Simulation summary

Within r2SCAN+rVV10, Y5ScN6 (C2/m) is found to have a volume of 14.0 Å³ per atom.
Within r2SCAN, BiPt2O4 (#88) is found to have a volume of 12.7 Å³ per atom.
Within HSE06+D3, chalcopyrite CdSiAs2 is found to have a volume of 23.0 Å³ per atom.
InS (I4/mcm) was studied in r2SCAN+rVV10, where its volume equals 24.8 Å³ per atom. Experiment gives InS (Pnnm) a volume of 23.29 Å³/atom (diffraction).
Within r2SCANh, LuSc7In24S48 (#146) is found to have a volume of 22.0 Å³ per atom.
Within r2SCAN+rVV10, CsDy5S8 (#12) is found to have a volume of 26.8 Å³ per atom.
Within r2SCAN, PtBe8Sn3Si4As16 (#82) is found to have a volume of 20.2 Å³ per atom.
Within r2SCAN+rVV10, Ta2SbO6F (#74) is found to have a volume of 14.0 Å³ per atom.